Crystal, Symmetry, System, Functional, Remark, Mean atomic volume [Å³ per atom], experiment
rhombohedral In2Ga3Sb5, "R3m, No. 160", -, GGA-PBE, -, 33.1, -
rock-salt scandium nitride, -, uniaxially strained by +2.4% along [110], PET-MAD-S 1.6 (machine-learned potential), -, 11.4, unstrained ScN (Fm-3m): volume 10.94 Å³/atom (diffraction)
Na3Bi, Fm-3m, at 2 GPa, GGA-PBE, -, 26.3, -
trigonal YScAlN3, "P3m1, No. 156", uniaxially strained by +0.8% along [1-100], GGA-PBE, -, 11.6, -
hexagonal TaNbN2, "P-6m2, No. 187", -, GGA-PBE, -, 11.0, -
orthorhombic FeNi3, "Pmmm, No. 47", -, SevenNet-0 (machine-learned potential), -, 10.9, FeNi3 (Pm-3m): volume 11.14 Å³/atom (diffraction)
YGa2AlN4, I-4m2, -, PET-MAD-S 1.6 (machine-learned potential), -, 10.7, -
Cu2InGaO4, P-3m1, -, SevenNet-0 (machine-learned potential), -, 12.8, -
CsCl-type CoSi, Pm-3m, -, r2SCAN meta-GGA, -, 10.5, -
monoclinic MgZn3SSe3, "Pm, No. 6", under biaxial strain of +1% in the (001) plane, r2SCAN meta-GGA, -, 22.9, -
ilmenite-type ZnGeO3, R-3, +1% biaxial strain in the (10-10) plane, GGA-PBE, -, 10.4, -
orthorhombic KBiHf2O6, "Pmm2, No. 25", uniaxially strained by -1.5% along [010], SevenNet-0 (machine-learned potential), -, 14.3, -
rhombohedral BaSrNCl, "R3m, No. 160", -, GGA-PBEsol, -, 24.7, -
PbAs2O6, P-31m, -, GGA-PBE, -, 13.3, -
GeSi3, Fmm2, -, PET-OMat-S (machine-learned potential), -, 22.3, -
cubic MnPtAgSn, "F-43m, No. 216", -, DFT-LDA, -, 16.1, -
Hg5S2Se2Te, R3m, -, Stillinger-Weber (force field), -, 27.8, -
trigonal HfMoCN, "P3m1, No. 156", under biaxial strain of +3% in the (0001) plane, WC, -, 11.3, -
tetragonal W3MoSe12, "P4mm, No. 99", -, PET-MAD-S 1.6 (machine-learned potential), doubtful: it relaxed to a cell whose proportions differ from the given one's by over 8%, 32.3, -
tetragonal MoWO5, "I4mm, No. 107", -, optB88-vdW, -, 17.9, -
orthorhombic Fe3Co2Ni, "Cmmm, No. 65", under biaxial strain of +2% in the (001) plane, GGA-PBE, -, 11.5, -
chalcopyrite copper indium diselenide, "I-42d, No. 122", external pressure of 2 GPa, GGA-PBE, -, 24.6, CuInSe2 (I-42d) at ambient pressure: volume 24.26 Å³/atom (diffraction)
rhombohedral Zr2Rh4AlSb, "R-3m, No. 166", -, GGA-PBEsol, -, 16.2, -
monoclinic MgCd2HgS4, "Cm, No. 8", -, MACE-MPA-0+D3(BJ) (machine-learned potential), -, 24.7, -
trigonal Cd2MgSeTe2, "P3m1, No. 156", under biaxial strain of +1% in the (0001) plane, SevenNet-l3i5+D3(BJ) (machine-learned potential), -, 32.3, -
tetragonal BaPd2PAs, "P4mm, No. 99", -, rVV10, -, 22.2, -
M-type LuTaO4, C2/c, -, PET-MAD-S 1.6 (machine-learned potential), -, 11.8, LuTaO4 (P2/c): volume 11.92 Å³/atom (diffraction)
tetragonal SnCdSe2, "P4/mmm, No. 123", -, MACE-MPA-0 (machine-learned potential), -, 25.6, -
trigonal HgMgSe2, "P3m1, No. 156", external pressure of 1 GPa, SevenNet-l3i5 (machine-learned potential), -, 28.3, -
trigonal Ir2Pd2GeSi, "P3m1, No. 156", under biaxial strain of +1% in the (10-10) plane, MACE-MPA-0 (machine-learned potential), -, 15.3, -
monoclinic Ga2Al2N3Sb, "Pm, No. 6", under biaxial strain of -1.5% in the (001) plane, r2SCAN meta-GGA, -, 14.6, -
trigonal ZnHgSSe, "P3m1, No. 156", -, GGA-PBE, -, 25.2, -